Computed values

At the r2SCAN meta-GGA level, Y₂Sc₅InN₈ (P4/mmm) shows a formation energy of -1.78 eV per atom.
According to PET-OMat-S (machine-learned potential), TaCo₂Ni (Pmm2) (remark: without LO-TO splitting) has a highest zone-center phonon frequency of 257 cm⁻¹.
At the DFT-LDA level, TiMoRu2 (P4/mmm) (+3% uniaxial strain along [001]) shows a density of states within about 0.2 eV of the Fermi level of 0.767 states/eV per atom and a mean Fermi velocity of 4.494 10⁵ m/s.
At the DFT (PBEsol) level, Sn2PbTe3 (P-3m1) shows a volume of 32.4 Å³ per atom.
At the DFT (PBEsol) level, CoNi₃Al₄ (Im3̄m) ((001)-plane biaxial strain: -0.5%) shows a net magnetic moment of 0.10 μB per atom.
According to DFT-LDA, MgCu₂O₄ (Fd3̄m) has a density of states within about 0.4 eV of the Fermi level of 0.979 states/eV per atom and a largest spin moment on one atom of 0.000 μB.
According to PET-OMat-S+D3(BJ) (machine-learned potential), hexagonal lanthanum oxide ((0001)-plane biaxial strain: +3%) has a lowest optical phonon at the zone centre (negative if imaginary) of 101.6 cm⁻¹.
According to DFT (PBEsol), Sn₂GeAs₄ (P2₁/m) has a formation energy of 0.19 eV per atom.
At the HSE06@PBE level, MgB₂Br₈ (P3̄m1) shows a calculated band gap of 3.29 eV.
At the DFT (PBEsol) level, VO₂ (vanadium dioxide) (Fd3̄m) (remark: doubtful: two programs disagree under PBEsol) shows a calculated band gap of 0.00 eV. In experiments on VO2 (monoclinic), the band gap is 0.7 eV (semiconducting phase below 67 C).
According to DFT (PBE), HfMoCN (R3m) has a formation energy of -0.74 eV per atom.
According to vdW-DF-cx, NbN (Fm-3m) (on the lattice of ZrN) has an elastic constant C44 of 67.74 GPa, a Poisson's ratio (Hill average) of 0.288, a longitudinal speed of sound in a polycrystal of 6.609 km/s, a transverse speed of sound in a polycrystal of 3.604 km/s and an elastic Debye temperature of 523.7 K. Measurements on unstrained NbN (Fm-3m) find a C44 of 117 GPa (295 K, neutron scattering), a Poisson's ratio of 0.26 (sound velocity) and a Debye temperature of 363 K (calorimetric, heat capacity). Measurements on unstrained NbN (hexagonal epsilon-NbN, P63/mmc) find a longitudinal speed of sound of 8.77 km/s (ceramic, 300 K, ultrasonic interferometry) and a transverse speed of sound of 4.91 km/s (ceramic, 300 K, ultrasonic interferometry).